{"formula": "CeMg2Si2-type As2BaPd2", "xc": "r²SCAN", "remark": "metallic, and in good metals electrons carry most of the heat", "electronic thermal conductivity by Wiedemann Franz at 300 K [W/(m K)]": 27, "bulk over shear modulus": 2.15, "longitudinal sound speed [km/s]": 3.70, "transverse sound speed [km/s]": 1.98, "mean sound speed [km/s]": 2.21, "Debye temperature [K]": 234, "minimum lattice thermal conductivity [W/(m K)]": 0.54, "observed": "Debye temperature 259 K (calorimetric, low-temperature heat capacity)"}
{"formula": "Ba2S3Y", "sg": "P-3m1", "xc": "r2SCAN+rVV10", "remark": "metallic, and in good metals electrons carry most of the heat", "electronic thermal conductivity by Wiedemann Franz at 300 K (r2SCAN) [W/(m K)]": 21, "bulk over shear modulus": 1.73, "longitudinal sound speed [km/s]": 4.88, "transverse sound speed [km/s]": 2.79, "mean sound speed [km/s]": 3.10, "Debye temperature [K]": 305, "minimum lattice thermal conductivity [W/(m K)]": 0.64}
{"formula": "BIn3Zr5", "sg": "P6_3/mcm", "xc": "r²SCAN", "remark": "metallic, and in good metals electrons carry most of the heat", "electronic thermal conductivity by Wiedemann Franz at 300 K (PBEsol) [W/(m K)]": 10, "bulk over shear modulus": 1.55, "longitudinal sound speed [km/s]": 5.12, "transverse sound speed [km/s]": 3.01, "mean sound speed [km/s]": 3.34, "Debye temperature [K]": 362, "minimum lattice thermal conductivity [W/(m K)]": 0.82}
{"formula": "In3MgSr2", "sg": "Cm", "xc": "r²SCAN", "remark": "metallic, and in good metals electrons carry most of the heat", "electronic thermal conductivity by Wiedemann Franz at 300 K [W/(m K)]": 19, "bulk over shear modulus": 1.46, "longitudinal sound speed [km/s]": 3.74, "transverse sound speed [km/s]": 2.24, "mean sound speed [km/s]": 2.48, "Debye temperature [K]": 237, "minimum lattice thermal conductivity [W/(m K)]": 0.47}
{"formula": "CuLa2PdZn4", "sg": "Amm2", "xc": "r²SCAN", "remark": "metallic, and in good metals electrons carry most of the heat", "electronic thermal conductivity by Wiedemann Franz at 300 K [W/(m K)]": 16, "bulk over shear modulus": 2.88, "longitudinal sound speed [km/s]": 3.82, "transverse sound speed [km/s]": 1.86, "mean sound speed [km/s]": 2.09, "Debye temperature [K]": 232, "minimum lattice thermal conductivity [W/(m K)]": 0.58}
{"formula": "CoPd8", "sg": "I4/mmm", "xc": "r²SCAN", "remark": "metallic, and in good metals electrons carry most of the heat", "electronic thermal conductivity by Wiedemann Franz at 300 K (PBEsol) [W/(m K)]": 130, "bulk over shear modulus": 2.81, "longitudinal sound speed [km/s]": 4.84, "transverse sound speed [km/s]": 2.38, "mean sound speed [km/s]": 2.67, "Debye temperature [K]": 325, "minimum lattice thermal conductivity [W/(m K)]": 0.89}
{"formula": "LaPdGeP", "sg": "P4/nmm", "xc": "r²SCAN", "remark": "metallic, and in good metals electrons carry most of the heat", "electronic thermal conductivity by Wiedemann Franz at 300 K [W/(m K)]": 17, "bulk over shear modulus": 2.25, "longitudinal sound speed [km/s]": 4.52, "transverse sound speed [km/s]": 2.39, "mean sound speed [km/s]": 2.67, "Debye temperature [K]": 286, "minimum lattice thermal conductivity [W/(m K)]": 0.67}
{"formula": "Zr3AlC", "sg": "Cmcm", "xc": "r²SCAN", "remark": "metallic, and in good metals electrons carry most of the heat", "electronic thermal conductivity by Wiedemann Franz at 300 K [W/(m K)]": 19, "bulk over shear modulus": 1.43, "longitudinal sound speed [km/s]": 6.73, "transverse sound speed [km/s]": 4.05, "mean sound speed [km/s]": 4.48, "Debye temperature [K]": 507, "minimum lattice thermal conductivity [W/(m K)]": 1.2}
{"formula": "Sb3TeY4", "sg": "Pmmm", "xc": "r2SCAN+rVV10", "remark": "metallic, and in good metals electrons carry most of the heat", "electronic thermal conductivity by Wiedemann Franz at 300 K (r2SCAN) [W/(m K)]": 36, "bulk over shear modulus": 1.60, "longitudinal sound speed [km/s]": 4.52, "transverse sound speed [km/s]": 2.64, "mean sound speed [km/s]": 2.93, "Debye temperature [K]": 282, "minimum lattice thermal conductivity [W/(m K)]": 0.57}
{"formula": "ScAlSi", "sg": "Cmcm", "xc": "r²SCAN", "remark": "metallic, and in good metals electrons carry most of the heat", "electronic thermal conductivity by Wiedemann Franz at 300 K [W/(m K)]": 45, "bulk over shear modulus": 1.42, "longitudinal sound speed [km/s]": 7.90, "transverse sound speed [km/s]": 4.76, "mean sound speed [km/s]": 5.26, "Debye temperature [K]": 607, "minimum lattice thermal conductivity [W/(m K)]": 1.5}
{"formula": "Ga3RhY2", "sg": "Cm", "xc": "r²SCAN", "remark": "metallic, and in good metals electrons carry most of the heat", "electronic thermal conductivity by Wiedemann Franz at 300 K (PBEsol) [W/(m K)]": 16, "bulk over shear modulus": 2.16, "longitudinal sound speed [km/s]": 4.68, "transverse sound speed [km/s]": 2.50, "mean sound speed [km/s]": 2.80, "Debye temperature [K]": 308, "minimum lattice thermal conductivity [W/(m K)]": 0.74}
{"formula": "CW2", "sg": "Pnnm", "xc": "r²SCAN", "remark": "metallic, and in good metals electrons carry most of the heat", "electronic thermal conductivity by Wiedemann Franz at 300 K [W/(m K)]": 33, "bulk over shear modulus": 2.00, "longitudinal sound speed [km/s]": 5.89, "transverse sound speed [km/s]": 3.22, "mean sound speed [km/s]": 3.59, "Debye temperature [K]": 462, "minimum lattice thermal conductivity [W/(m K)]": 1.3, "observed": "CW2 (phase not stated): Debye temperature 330 K"}